Simulation summary

Calculations on As_Ge in CaMgGe (calcium magnesium germanide) (P4/nmm) (sublattice concentration 1/8) with r2SCAN yield a substitution energy E_sub of -0.59 eV. With r2SCAN, we obtain for the Ru-Rh-Al compound Ru2RhAl3 (P4/mmm) an E_form of -0.89 eV/atom. Calculations on a 2D form of ZnPSeS2 with HLE16 yield an ionization potential of 7.65 eV. With r2SCAN, we obtain for the Co-Os-Ga compound CoOs3Ga (Cm) a cell volume per atom of 13.3 A^3/atom. Calculations on Ag_Zn in zinc indium selenide (I4_1/amd) (sublattice concentration 1/4) with r2SCAN+rVV10 yield a substitution energy E_sub of 1.75 eV. Calculations on Ir_Rh (site 3 of 3) in Y-Rh-Pd compound Y4Rh3Pd (P4/mmm) (sublattice concentration 1/12) with PBEsol yield an electronic density of states near the Fermi level (within about 0.4 eV) of 0.508 states/eV per atom. With r2SCAN, we obtain for Cl_N (site 1 of 4) in ZrTi6N7 (zirconium titanium nitride) (I4/mmm) (7.14% Cl doping) an electronic density of states near the Fermi level (within about 0.4 eV) of 0.412 states/eV per atom. With HSE06, we obtain for the ordered W0.5Mo0.5(111) surface (Fd-3m) (10.9-Å-thick slab) a vacuum work function of 4.15 eV. With PBEsol+D4, we obtain for a 2D form of AuInTe2 (gold indium telluride) (Pccm) (1L) an EA of 3.87 eV. With HSE06, we obtain for a neutral Cu interstitial in NaAgV2O4F4 (P2/c) (48-atom cell, from the pure elements) (remark: doubtful: it includes the strain energy of another functional's geometry) an E_f of 1.23 eV. With HISS, we obtain for the ordered Mg0.8Zn0.2In(101) surface (P4/mmm) (9.4-Å-thick slab) an electronic density of states near the Fermi level (within about 0.2 eV) of 0.303 states/eV per atom. With HSE06, we obtain for Bi_Ge in Ti5Ge3 (titanium germanide) (P-31m) (sublattice concentration 1/18) an electronic density of states near the Fermi level (within about 0.4 eV) of 0.444 states/eV per atom. With r2SCAN, we obtain for Va_F[0] (7-fold site) in SrAg6F8 (strontium silver fluoride) (R-3) (30-site supercell) a calculated largest gap near E_F of 1.220 eV and a calculated gap between the highest occupied and lowest unoccupied levels of 0.000 eV. With OFR2, we obtain for the (100) surface of Hf2Zn (I4/mmm) (11.2 Å film) (remark: doubtful: it includes the strain energy of another functional's geometry) a surface energy γ of 2.11 J/m². Calculations on CaGa2SnO6 (R-3) with GW (G0W0 from r2SCAN) yield a calculated VBM–CBM gap of 5.42 eV. With DSH, we obtain for orthorhombic calcium difluoride a calculated largest gap near E_F of 13.16 eV and a calculated gap between the highest occupied and lowest unoccupied levels of 13.16 eV. Experimentally, CaF2 (Fm-3m) has an optical gap of 11.11 eV (single crystal, synchrotron normal-incidence reflectance). With SevenNet-l3i5 (machine-learned potential), we obtain for TiZr2HfS4O4 (C2) a highest Gamma-point phonon wavenumber of the calculated cell of 775.7 cm^-1. With MVS, we obtain for the Ba-Sn-Al compound Ba2SnAl (Cm) a calculated VBM–CBM gap of 0.00 eV. Calculations on a 2D form of Mo2TiS3Se3 (Cm) (1L) with LDA (remark: doubtful) yield an EA of 5.82 eV. With HSEsol, we obtain for the (11-20) facet of Mn2IrN (manganese iridium nitride) (P-6m2) (11.9-Å-thick slab) a calculated VBM–CBM gap of 0.00 eV. With HSEsol, we obtain for the nickel monoboride(110) surface (I4_1/amd) (5.2-Å-thick slab) a vacuum work function of 5.50 eV. Calculations on a sheet of PdN2O6 (P21/c) (1 layer) with rVV10 yield a cleavage energy E_cl of 0.36 J/m². With r2SCAN, we obtain for Al_Ni in Pd-Ni-Cu compound Pd6NiCu (P4/mmm) (sublattice concentration 1/4) an electronic density of states near the Fermi level (within about 0.4 eV) of 1.028 states/eV per atom, an electron spin polarization in an energy window around E_F of -28.86 %, a total spin moment m_s of the cell of 7.099 Bohr magnetons and a largest local spin magnetic moment μ_spin of 1.053 Bohr magnetons. With rev-vdW-DF2, we obtain for SbNSe (P2_1/c) a density ρ of 3.825 g/cm3, a mean nearest-neighbour distance of 2.095 Å, a unit-cell parameter a of 8.774 Å, a lattice parameter b of 4.672 Å, a unit-cell parameter c of 9.201 Å and a cell angle beta (conventional cell) of 98.55 deg.